SbAlSeTe2 (space group R3m) was studied in DFT (LDA) (remark: doubtful), where its mean density of states in a window of roughly ±0.2 eV centred on E_F equals 0.038 states/eV per atom.
Within DFT (r2SCAN), Mn3Ga (space group Pm-3n) is found to have a mean density of states in a window of roughly ±0.2 eV centred on E_F of 0.426 states/eV per atom, a spin polarisation of the electronic states near the Fermi level of -12.22 % and a largest single-site spin moment (m_max) of 3.763 Bohr magnetons. Experiment gives Mn3Ga (I4/mmm) an ordered moment of 2 μB (powder, for Mn, neutron diffraction).
TaNb2C3 (space group Immm, orthorhombic) (-2.25% axial strain along [001] at fixed cross-section) was studied in rev-vdW-DF2, where its mean density of states in a window of roughly ±0.2 eV centred on E_F equals 0.328 states/eV per atom, its E(ε) − E(0) equals 10.85 meV per atom and its uniaxial stress (+ tensile, − compressive) equals -14.30 GPa.
Within PBE+D3(BJ), In2Al5 (space group R-3m) is found to have a mean density of states in a window of roughly ±0.2 eV centred on E_F of 0.429 states/eV per atom.
ordered CoSi0.5Ge0.5 (space group Pmc21, orthorhombic) was studied in DFT-PBEsol, where its mean density of states in a window of roughly ±0.2 eV centred on E_F equals 0.691 states/eV per atom.
Within rev-vdW-DF2, FeS (space group P4/nmm, tetragonal) is found to have a mean density of states in a window of roughly ±0.2 eV centred on E_F of 0.527 states/eV per atom, a mean magnitude of the group velocity on the Fermi surface of 3.087 10⁵ m/s, an orientationally averaged unscreened plasma frequency of 3.062 eV, an intraband plasma energy for polarisation parallel to the basal plane of 3.682 eV, an intraband plasma energy for polarisation parallel to the c axis of 1.006 eV and a direction-averaged ρλ of 19.17 10⁻¹⁶ Ω m².
TiOs (space group Pm-3m, cubic) (fixed HfOs cell) was studied in vdW-DF-cx, where its mean density of states in a window of roughly ±0.2 eV centred on E_F equals 0.194 states/eV per atom and its mean magnitude of the group velocity on the Fermi surface equals 6.340 10⁵ m/s.
Within DFT-PBEsol, MgCrPBr (space group Pmm2) is found to have a mean density of states in a window of roughly ±0.2 eV centred on E_F of 0.399 states/eV per atom, a mean magnitude of the group velocity on the Fermi surface of 2.813 10⁵ m/s, a spin polarisation of the electronic states near the Fermi level of 100 % and a largest single-site spin moment (m_max) of 3.528 Bohr magnetons.
Within DFT (r2SCAN), TaNbN (space group Cm) (-0.8% uniaxial strain along [100]) is found to have a mean density of states in a window of roughly ±0.2 eV centred on E_F of 0.347 states/eV per atom, an E(ε) − E(0) of 1.018 meV per atom and a uniaxial stress (+ tensile, − compressive) of -2.809 GPa.
Within DFT-PBEsol, TaCoAl (space group Cmmm) (at 4.5 GPa) is found to have a mean density of states in a window of roughly ±0.2 eV centred on E_F of 0.766 states/eV per atom.
delta-AuSn (pressure: 2 GPa) was studied in revTPSS, where its mean density of states in a window of roughly ±0.2 eV centred on E_F equals 0.317 states/eV per atom and its mean magnitude of the group velocity on the Fermi surface equals 11.36 10⁵ m/s.
Within PW91, ordered Nb0.5Ta0.5SeTe (space group P-6m2, hexagonal) (pressure: 3 GPa) is found to have a mean density of states in a window of roughly ±0.2 eV centred on E_F of 1.054 states/eV per atom.
Within DFT (r2SCAN), ordered Hf0.2Zr0.4Ti0.4N (space group R3m, rhombohedral) ((0001) biaxial strain, ε = +2.4%) is found to have a mean density of states in a window of roughly ±0.2 eV centred on E_F of 0.350 states/eV per atom, an E(ε) − E(0) of 18.41 meV per atom and a half-trace of the in-plane stress tensor (compression negative) of 10.86 GPa.
Within DFT (r2SCAN), Sr2CuWO6 (space group Fm-3m) (at 2 GPa) is found to have a mean density of states in a window of roughly ±0.2 eV centred on E_F of 0.197 states/eV per atom, a spin polarisation of the electronic states near the Fermi level of -100 % and a largest single-site spin moment (m_max) of 0.672 Bohr magnetons. In experiments on Sr2CuWO6 (I4/m) at ambient pressure, the ordered moment is 0.57 μB (for Cu, 3 K, high-flux neutron powder diffraction).
Within DFT-PBEsol, Al2NAs (space group P3m1, trigonal) is found to have a mean density of states in a window of roughly ±0.2 eV centred on E_F of 0.113 states/eV per atom.
ZrVTe8 (space group P422, tetragonal) was studied in DFT-PBEsol, where its mean density of states in a window of roughly ±0.2 eV centred on E_F equals 0.381 states/eV per atom, its spin polarisation of the electronic states near the Fermi level equals 17.01 % and its largest single-site spin moment (m_max) equals 0.626 Bohr magnetons.
MoN (space group P63mc, hexagonal) (P = 10 GPa, initial structure: wurtzite) was studied in DFT (r2SCAN), where its mean density of states in a window of roughly ±0.2 eV centred on E_F equals 0.602 states/eV per atom.
Within DFT-PBEsol, ordered Ga0.5In0.5YAs2 (space group P4/mmm, tetragonal) is found to have a mean density of states in a window of roughly ±0.2 eV centred on E_F of 0.437 states/eV per atom.
Within LDA (VWN), 1T-PtTe2 is found to have a mean density of states in a window of roughly ±0.2 eV centred on E_F of 0.422 states/eV per atom and a mean magnitude of the group velocity on the Fermi surface of 5.934 10⁵ m/s.
Within DFT-PBEsol, PbSi4Ge5 (space group Imm2, orthorhombic) (remark: doubtful) is found to have a mean density of states in a window of roughly ±0.2 eV centred on E_F of 0.054 states/eV per atom.
Within DFT-PBEsol, MoIn4 (space group Immm, orthorhombic) is found to have a mean density of states in a window of roughly ±0.2 eV centred on E_F of 0.602 states/eV per atom, a spin polarisation of the electronic states near the Fermi level of -2.45 % and a largest single-site spin moment (m_max) of 1.001 Bohr magnetons.
δ-WN (space group P-6m2, hexagonal) (+3.6% axial strain along [1-100] at fixed cross-section) was studied in AM05, where its mean density of states in a window of roughly ±0.2 eV centred on E_F equals 0.552 states/eV per atom and its mean magnitude of the group velocity on the Fermi surface equals 6.623 10⁵ m/s.
ZrPtSi2 (space group Pmn21, orthorhombic) ((001) biaxial strain, ε = +2.4%) was studied in DFT-PBEsol, where its mean density of states in a window of roughly ±0.2 eV centred on E_F equals 0.298 states/eV per atom, its E(ε) − E(0) equals 15.72 meV per atom and its half-trace of the in-plane stress tensor (compression negative) equals 6.537 GPa.
A free-standing 2D crystal of TiPtSTe3 (biaxially strained in plane by +1.5%) was studied in DFT-PBEsol (remark: doubtful), where its mean density of states in a window of roughly ±0.2 eV centred on E_F equals 0.208 states/eV per atom.